DFT results

When a Ni dopant on a Pd site (site 2 of 2) in YPd4P2 in No. 12 (1-in-16 replacement) is calculated with PBEsol, the density of states within about 0.4 eV of the Fermi energy is 0.422 states/eV per atom.
We ran r²SCAN+SOC on a neutral Al interstitial in AgAl5 in P3m1 (48-atom cell) and found that its density of states within about 0.4 eV of the Fermi energy is 0.355 states/eV per atom.
We ran r2SCAN on a Ca dopant on a Na site in NaAcPb2S4 in No. 139 (1-in-4 replacement) and found that its lattice parameter a is 6.000 Å, its unit cell dimension c is 11.98 Å, its mean distance between the dopant and its 6 nearest neighbours is 2.913 Å and its change in average atomic volume is 0.462 %.
We ran r²SCAN+SOC on the (001) surface of Ti5Ru6Al in Immm (6.4 Å film) and found that its density of states within about 0.2 eV of the Fermi energy is 0.711 states/eV per atom.
When Cl substituting for C in MgSc2CSb in P2/m (1 in 6) is calculated with HSE06 (remark: doubtful: it includes the strain energy of another functional's geometry), the substitution energy is 1.91 eV.
When a slab model of the (110) surface of CaLaPdAu (about 10 Å thick, with silver in place of the outermost gold) is calculated with HSE06, the work function φ is 2.69 eV.
When the (101) surface of CaPd2Au4 in I4/mmm (12.7 Å film) is calculated with r2SCAN, the average nearest-neighbor distance is 2.773 Å, the film thickness measured between the outermost atomic centers is 11.01 Å and the minimum interatomic distance is 2.707 Å.
When the (001) surface of Zr2TaGe6 in C222 (6.9 Å film) is calculated with r²SCAN+rVV10, the surface energy γ is 1.81 J/m^2.
When Zn2Ge2AsSb3 in No. 5 is calculated with MGGAC, the calculated energy band gap is 0.87 eV.
When an Ag dopant on a vanadium site in ScVO4 in No. 15 (1-in-4 replacement) is calculated with HSE06, the calculated maximum gap around the Fermi energy is 2.170 eV and the calculated gap between the highest occupied and lowest unoccupied levels is 2.170 eV. In the lab, undoped ScVO4 (I41/amd) shows an optical gap of 3.49 eV (77 K, lowest band of the luminescence excitation spectrum).
We ran r2SCAN on a (010) slab of Sc6As2S in No. 12 (d_slab = 7.4 Å) and found that its average nearest-neighbor distance is 2.597 Å, its film thickness measured between the outermost atomic centers is 5.751 Å and its minimum interatomic distance is 2.465 Å.
When Sc2Zr2Se3S3 in No. 6 is calculated with AM05, the calculated energy band gap is 0.00 eV.